First-principles data

| Crystal | Space group | System | Method | Remark | Result | observed |
|---|---|---|---|---|---|---|
| W2Cr3V3 | C2 | - | PBEsol | doubtful: it relaxed to a cell whose proportions differ from the given one's by over 8% | electronic density of states near the Fermi level (within about 0.4 eV) 0.719 states/eV per atom; mixing energy relative to V3W and Cr3W in the Immm structure -62.81 meV per atom | - |
| Pt2Sn2TiSe10 | C2/m | two-dimensional structure, 2 layers | HISS | - | IP 6.33 eV | - |
| BeZn2SeTe2 | P3m1 | - | PBEsol | without LO-TO splitting | highest Γ-point phonon frequency 510 cm⁻¹ | - |
| GaMn2Ta | Fm-3m | - | PBEsol | - | electronic density of states near the Fermi level (within about 0.4 eV) 0.770 states/eV per atom; spin polarization near the Fermi level -73.93 %; maximum local spin moment 1.134 Bohr magnetons | - |
| MoTa3N2 | P3m1 | phosphorus atom occupying a nitrogen lattice site (P_N) (next to 6 Ta), 1 in 8 | AM05 | doubtful: the cell may not be fully relaxed | electronic density of states near the Fermi level (within about 0.4 eV) 0.556 states/eV per atom | - |
| Ga3CuLa | Fmm2 | - | MACE-MPA-0 (machine-learned potential) | - | elastic stiffness coefficient c44 58.59 GPa; Poisson's ratio (Voigt–Reuss–Hill average) 0.245; v_L (polycrystal) 4.296 km s⁻¹; transverse sound velocity v_t of the polycrystalline aggregate 2.496 km s⁻¹; Θ_D (elastic) 305.8 K | Ga3CuLa (I4mm): Debye temperature = 328 K (powder, calorimetric, heat capacity) |
| ordered Ga0.625Al0.375P0.25As0.75 | Pm | - | HSE06 | - | theoretical largest energy gap near the Fermi level 1.889 eV; theoretical energy gap between occupied and unoccupied states 1.889 eV | - |
| Fe2MgBa3O9 | P-3m1 | neutral oxygen monovacancy (V_O) (next to 2 Fe), 30-atom cell | r2SCAN | - | mean radial displacement of the defect's first coordination shell (positive outward) 0.195 Å; greatest distance moved by any host atom 0.237 Å | - |
| (100)-oriented ZnHg2STe2 surface | I-4m2 | 8.7 Å film | HSEsol | doubtful: it includes the strain energy of another functional's geometry | E_surf 0.23 J/m² | - |
| (110)-oriented Ti2CO surface | I41/amd | 9.0 Å film | SCAN+rVV10 | - | electronic density of states near the Fermi level (within about 0.2 eV) 0.365 states/eV per atom | - |
| (11-20)-oriented CuNi5 surface | P-6m2 | 7.4 Å film | r2SCAN | - | E_surf 2.31 J/m² | - |
| Ca4Sr8Ba | I4/m | - | r2SCAN | - | unit-cell parameter a 15.18 Å; lattice constant c 5.975 Å; density ρ 2.409 g/cc; average nearest-neighbor distance ⟨d_NN⟩ 4.112 Å; separation of the closest pair of atoms 4.081 Å | - |
| (11-20)-oriented AlCaSiH surface | P3m1 | 6.2 Å film | HSE06 | - | z_max − z_min of the slab's atomic positions 5.880 Å; separation of the closest pair of atoms 1.661 Å | - |
| ZnHg5S3Se3 | P3m1 | antimony atom occupying a sulfur lattice site (Sb_S) (site 3 of 3), 1 in 9 | r2SCAN | - | ΔE_sub 1.92 eV | - |
| (110)-oriented RuV2Ti surface | F-43m | 4.2 Å film | r2SCAN+SOC | - | work function φ 4.39 eV | - |
| In7P2As2Sb3 | P1 | - | r2SCAN | - | theoretical energy gap between occupied and unoccupied states 0.000 eV | - |
| B3As2Sb | I-4m2 | selenium atom occupying an arsenic lattice site (Se_As), 1 in 10 | HSE06 | - | theoretical largest energy gap near the Fermi level 1.246 eV; theoretical energy gap between occupied and unoccupied states 0.000 eV | - |
| Pt4YGe | - | (001) thin film, about 14 Å thick (on the ordered crystal's own axes), with Sc for the outermost Y | PBEsol | - | work function φ 4.34 eV | - |
| ordered Ba0.5Sr0.5ZnSi0.5Sn0.5 | P3m1 | - | r2SCAN | - | theoretical band gap 0.00 eV | - |
| Sr11LuO24 | Amm2 | - | PBEsol | - | maximum local spin moment 0.464 Bohr magnetons | - |
| (100)-oriented In2Sr2O5 surface | C2/m | 19.2 Å film | mBEEF | doubtful: it includes the strain energy of another functional's geometry | E_surf 0.53 J/m² | - |
| ZnTi2O | Cmcm | - | PBEsol | - | electronic density of states near the Fermi level (within about 0.2 eV) 0.720 states/eV per atom; shear modulus (VRH average) 81.95 GPa; Hill Young's modulus E_H 210.4 GPa; Poisson's ratio (Voigt–Reuss–Hill average) 0.284; v_L (polycrystal) 6.728 km s⁻¹; transverse sound velocity v_t of the polycrystalline aggregate 3.695 km s⁻¹ | - |
| In3NiMg3Ge2 | P-62m | - | PBEsol | - | E_f -0.14 eV/atom | - |
| SnCu4Ba2Sb3 | P-4m2 | neutral antimony monovacancy (V_Sb) (5-fold site), 30-atom cell, from the pure elements | PBEsol | doubtful: this method may have relaxed the cell to another structure than the given one | E_form 2.96 eV | - |
| NbCr | Pm-3m | (110) surface, 8.7 Å film | HSE06 | - | work function φ 4.55 eV | - |
| Zr3CrO | Cmcm | - | PET-OMat-S (machine-learned potential) | - | volume 17.8 Å³/atom | - |
| Ga12Mn | Im-3 | - | MACE-MPA-0 (machine-learned potential) | - | shear modulus (VRH average) 18.64 GPa; Hill Young's modulus E_H 49.82 GPa; elastic stiffness coefficient c11 74.54 GPa; elastic stiffness coefficient c12 38.79 GPa; elastic stiffness coefficient c44 19.17 GPa; Poisson's ratio (Voigt–Reuss–Hill average) 0.336 | - |
| Mg2Ga | P-62m | Al substituting for Mg (next to 6 Ga and 6 Mg), 1 in 24 | WC | - | electronic density of states near the Fermi level (within about 0.4 eV) 0.409 states/eV per atom | - |
| AuNi4Sc | F-43m | zinc atom occupying a nickel lattice site (Zn_Ni), 25% Zn | HSEsol | - | electronic density of states near the Fermi level (within about 0.4 eV) 0.398 states/eV per atom | - |
| SnVMo2S8 | P3m1 | neutral molybdenum monovacancy (v_Mo) (site 1 of 2), 36-atom cell, from the pure elements | rVV10 | - | E_form 5.12 eV | - |
| La8PtPd5 | I-4 | Au substituting for Pd (site 1 of 2), 1 in 10 | PBEsol | - | electronic density of states near the Fermi level (within about 0.4 eV) 1.010 states/eV per atom | - |
| kesterite CZTS | - | silicon atom occupying a sulfur lattice site (Si_S), 1 in 16 | HSE06 | doubtful: the cell isn't fully relaxed | theoretical largest energy gap near the Fermi level 0.261 eV; theoretical energy gap between occupied and unoccupied states 0.124 eV | - |